Computed values

formula; space group; case; theory; remark; atomic volume [Å³ per atom]; experiment
TaSnTe4; P2/m; -; PBE+D3(BJ); -; 29.2; -
CdMnSSe; P3m1; spins alternating (10-10) planes; PBE; -; 25.5; -
Fe7CoB4; Amm2; at 2.5 GPa; MACE-MPA-0 (machine-learned potential); -; 8.9; -
RuIrO4; Cmmm; biaxial ε∥ = -0.75%, (100) plane; vdW-DF2; -; 11.4; -
GaBP2; R3m; -; PBEsol+D3(BJ); -; 15.6; -
Sc3InAl2N6; C2; -1% uniaxial strain along [001]; PET-OMat-S (machine-learned potential); -; 10.7; -
Ruddlesden-Popper K3Ni2F7; -; -; PBE+U; -; 14.7; -
ordered W0.25Mo0.75S2; P-6m2; -; GFN1-xTB (tight binding); doubtful: it relaxed to a cell whose proportions differ from the given one's by over 8%; 17.6; -
ScCl3; R-3; biaxial ε∥ = +4.5%, (0001) plane; PBE+D3(BJ); doubtful; 27.8; unstrained ScCl3 (R-3): volume 26.11 Å³/atom (293 K, diffraction)
α-SnO; -; biaxial ε∥ = -2.25%, (001) plane; r2SCAN+rVV10; -; 16.4; unstrained SnO (P4/nmm): volume 18.13 Å³/atom (296 K, diffraction)
BaCoFeAs2; I-4m2; -; PBEsol; -; 18.9; -
ordered Ga0.8In0.2N; R-3m; biaxial ε∥ = -0.5%, (0001) plane; PBEsol; -; 9.9; -
ordered In0.5Al0.5Sb; I-42d; biaxial ε∥ = +3%, (001) plane; PBEsol; -; 32.6; -
GeTi; Pm-3m; -; PBEsol; -; 15.7; -
ordered PbHf0.5Ti0.5O3; P4/mmm; at 5 GPa; PBEsol; -; 12.7; -
Ag; Fm-3m; -; revPBE; -; 18.4; volume 17.06 Å³/atom (diffraction)
Ni; Fm-3m; -; EAM (force field); -; 10.9; volume 10.94 Å³/atom (diffraction)
Fe2MnNi; P3m1; -; MACE-MPA-0 (machine-learned potential); -; 11.1; -
ordered Hf0.5Zr0.5S2; P-3m1; -; LDA; -; 20.9; -
ordered Ge0.5Si0.5O2; P-421m; -; PET-OMat-S (machine-learned potential); -; 8.9; -
ordered ZnS0.5Se0.5; P3m1; biaxial ε∥ = -0.5%, (0001) plane; PBE; -; 21.7; -
wurtzite GaP; P63mc; at 1.5 GPa; LDA; -; 19.7; GaP (F-43m) at ambient pressure: volume 20.24 Å³/atom (diffraction)
ZB InP; -; biaxial ε∥ = -1%, (001) plane; LDA; -; 24.7; unstrained InP (F-43m): volume 25.03 Å³/atom (diffraction)
TiSnSi2O8; P3; P3 ordering, 50% unlike pairs; PBE; -; 19.6; -